Computed values

When ordered Zr0.25Ti0.75O2 (P-4m2, tetragonal) is calculated with PBEsol, the computed band gap is 2.0 eV. When the barium manganese chromium oxide Ba2MnCrO6 (P4/mmm, tetragonal) is calculated with HSE06 (remark: not the ground state), the computed band gap is 0.0 eV. We ran SCAN on the calcium nickel oxide CaNi2O4 (I41/a, tetragonal) (under biaxial strain of +3.6% in the (001) plane) and found that its computed band gap is 0.0 eV. We ran RPBE on ordered Sc0.75Al0.25N (Cmmm, orthorhombic) and found that its computed band gap is 0.4 eV. When the Ag-In compound AgIn (P-6m2, hexagonal) (under biaxial strain of +1% in the (11-20) plane) is calculated with r2SCAN+rVV10, the computed band gap is 0.0 eV. In experiments on Si0.5Ge0.5 (alloy, amorphous), the optical gap is 1.45 eV (film, hydrogenated a-Si,Ge:H, about 50 at.% Ge, glow discharge, Tauc plot). When SiGe (Imm2) is calculated with HSE06@PBE, the computed band gap is 1.0 eV. Measurements on BaSrTi2O6 (alloy, Pm-3m) find a band gap of 3.46 eV (film, optical absorption edge). We ran PBE on the barium strontium titanium oxide BaSrTi2O6 (P4/mmm, tetragonal) (in the unit cell of BaSrHf2O6) and found that its computed band gap is 1.6 eV. As measured, YTaO4 (C2/c) has an optical gap of 5.0 eV (single crystal, absorption edge from Tauc plots of polarized transmittance). We ran HSE06+D3(BJ) on M-YTaO4 and found that its computed band gap is 5.7 eV. When BaCdAsF (P4/nmm) (+3% uniaxial strain along [001]) is calculated with PBE0@PBE, the computed band gap is 2.5 eV. Experiment gives Ga0.5In0.5N (alloy, wurtzite, P63mc) a band gap of 1.75 eV (film, 295 K, optical absorption). When ordered Ga0.5In0.5N (P3m1, trigonal) is calculated with GW (G0W0@PBE), the computed band gap is 0.9 eV. In the lab, Cs2O (R-3m) shows a band gap of 2.0 eV (approximate). We ran HSE06@PBE on anti-CdCl2-type Cs2O (R-3m) and found that its computed band gap is 2.3 eV. We ran GW (G0W0@PBE) on SnPt2S6 (P-31m) (+1% biaxial strain in the (0001) plane) and found that its computed band gap is 1.4 eV. When ordered Al0.25In0.75N (Cm, monoclinic) (under biaxial strain of -2.25% in the (010) plane) is calculated with HSE06, the computed band gap is 1.6 eV. We ran r²SCAN on BiAlO3 (P63/mmc) (on the lattice of LuAlO3) and found that its computed band gap is 1.7 eV. When cubic perovskite SrZrO3 (pressure: 3 GPa) is calculated with GW (G0W0@PBE), the computed band gap is 5.0 eV. As measured, unstrained SiC (β (cubic, diamond-type), F-43m) has a band gap of 2.2 eV. When β-SiC (under biaxial strain of -2% in the (001) plane) is calculated with RPBE, the computed band gap is 1.2 eV. We ran HSE06@PBE on YLaSi2O7 (C2, monoclinic) and found that its computed band gap is 6.7 eV. We ran rev-vdW-DF2 on a two-dimensional crystal of GeSb2Se4 (biaxially strained in plane by -1.6%) and found that its computed band gap is 0.3 eV. Measurements on unstrained Ba2YInSe5 (Cmc21) find a band gap of 2.31 eV (powder, diffuse reflectance). When the barium yttrium indium selenide Ba2YInSe5 (Cmc21, orthorhombic) (under biaxial strain of +1.5% in the (001) plane) is calculated with PBE0@PBE, the computed band gap is 2.6 eV. When PbGeO2 (P4/nmm, tetragonal) is calculated with PBE, the computed band gap is 1.2 eV. We ran PBEsol on IrAg2CuAl2 (P-4m2) and found that its computed band gap is 0.0 eV. When ordered NiGe0.5Si0.5 (P21/m, monoclinic) (pressure: 2.5 GPa) is calculated with PW91, the computed band gap is 0.0 eV. We ran optB88-vdW on Sn3GeSi2N8 (Pm) (+1.5% uniaxial strain along [010]) and found that its computed band gap is 1.1 eV. We ran PBEsol on the cobalt nickel silicide Co3NiSi8 (I4/mmm, tetragonal) (under biaxial strain of +1.5% in the (001) plane) and found that its computed band gap is 0.0 eV.